Computed values

hybrid DFT (HSE06) run on MoTe2 (molybdenum ditelluride), 2D form finished: electron affinity = 3.66 eV
DFT-PBE run on Hg1 Na2 O2, (110)-oriented film, thickness: approx. 7 Å finished: electron affinity = 2.83 eV
DFT (r2SCAN) run on Al1 Ga1 O3 (No. 9), (010)-oriented surface, 5.6 Å thick film finished: electron affinity = 3.60 eV
DFT-PBE run on ZnSnO3 (zinc metastannate) (No. 12), (001)-oriented surface, 7.6 Å thick film finished: electron affinity = 5.97 eV
DFT-PBEsol run on Sc2O3 (scandia) (No. 164), (0001)-oriented surface, 22.2 Å thick film finished: electron affinity = 3.27 eV
HSE06@PBE run on Ge1 N4 Si2 (No. 11), (010)-oriented surface, 6.0 Å thick film finished: electron affinity = 4.10 eV
DFT-PBE run on rock-salt NaCl (Fm-3m), (110) surface, 4.0 Å film finished: electron affinity = 1.99 eV [measured: NaCl (Fm-3m): electron affinity = 0.8 eV (published photoelectric threshold minus luminescence-excitation gap)]
PW91 run on Al2 In1 N3 (No. 36), (110)-oriented surface, 4.9 Å thick film finished: electron affinity = 3.86 eV
DFT-PBEsol run on Ge1 Ti1 (No. 194), (0001)-oriented surface, 7.6 Å thick film finished: electron affinity = 4.51 eV
r2SCAN+SOC run on ThSbTe (P4/nmm), (100) surface, 8.8 Å film finished: electron affinity = 3.87 eV
DFT-PBE run on ordered ZrSTe0.5Se0.5, 2D form finished: electron affinity = 5.10 eV
DFT-PBE run on ordered In0.4Al0.6As (No. 119), (100)-oriented surface, 8.3 Å thick film finished: electron affinity = 3.96 eV
hybrid DFT (HSE06) run on B2 N1 P1, 2D form finished: electron affinity = 2.80 eV
DFT (r2SCAN) run on monoclinic ZrO2 (P21/c), (001) surface, 8.0 Å film (remark: doubtful: the cells may differ in a second way, such as a distortion that only some of them made, so their differences needn't come from the stated change) finished: electron affinity = 3.09 eV [measured: ZrO2 (phase not stated): electron affinity = 2.5 eV]
HSE06@PBE run on ordered Ga0.75Al0.25As (No. 8), (010)-oriented surface, 6.1 Å thick film finished: electron affinity = 4.23 eV
DFT (r2SCAN) run on TlAs (F-43m), (110) surface, 11.2 Å film finished: electron affinity = 4.67 eV
DFT-PBEsol run on InGaP2 (Pmn21), (110) surface, 10.7 Å film finished: electron affinity = 3.55 eV
DFT-PBE run on WSeS (tungsten sulfoselenide) (No. 12), 2D form, layer number N = 1 finished: electron affinity = 3.49 eV
DFT-PBE run on Al1 N6 Sc5 (No. 12), (100)-oriented surface, 6.7 Å thick film finished: electron affinity = 2.79 eV
hybrid DFT (HSE06) run on Pt1 Se1 Te1, 2D form (remark: doubtful) finished: electron affinity = 3.69 eV
rev-vdW-DF2 run on α-tin monoselenide, 2D form, 3-layer finished: electron affinity = 3.79 eV [measured: SnSe (orthorhombic (GeS-type, Pnma)): electron affinity = 4.03 eV ((100) face, photoemission plus optical absorption)]
PBE0@PBE run on Bi2O2Se (bismuth oxyselenide) (No. 139), (101)-oriented surface, 11.2 Å thick film finished: electron affinity = 2.78 eV
DFT-PBE run on K4 P2 Zn1 (No. 166), (11-20)-oriented surface, 11.3 Å thick film finished: electron affinity = 2.15 eV
DFT (r2SCAN) run on Ge1 S1 Sn2 Te2 (No. 156), (11-20)-oriented surface, 8.4 Å thick film finished: electron affinity = 3.95 eV
HSE06@PBE run on Na5LiC6 (Imm2), (010) surface, 6.1 Å film finished: electron affinity = 0.99 eV
LAK run on KMgBi (P4/nmm), (100) surface, 12.2 Å film finished: electron affinity = 3.04 eV
DFT-PBE run on ordered GaAs0.5P0.5 (No. 8), (010)-oriented surface, 5.9 Å thick film finished: electron affinity = 4.51 eV
DFT (LDA) run on ordered W0.5Mo0.5S2 (No. 8), 2D form, 2-layer (remark: doubtful) finished: electron affinity = 4.45 eV
DFT-PBE run on In1 O3 Sc1 (No. 12), (100)-oriented surface, 11.6 Å thick film finished: electron affinity = 4.18 eV
hybrid DFT (HSE06) run on Ge2Sb2Te5 (GST) (No. 8), (010)-oriented surface, 6.0 Å thick film finished: electron affinity = 3.82 eV
PBE+D3(BJ) run on rhombohedral bismuth(III) selenide (No. 166), 2D form, 2-layer finished: electron affinity = 5.06 eV
hybrid DFT (HSE06) run on Bi1 Nb1 S2 Se2 (No. 6), 2D form, layer number N = 1 (remark: doubtful: the step to a band edge, which was taken from another method's bands, may not hold here) finished: electron affinity = 5.09 eV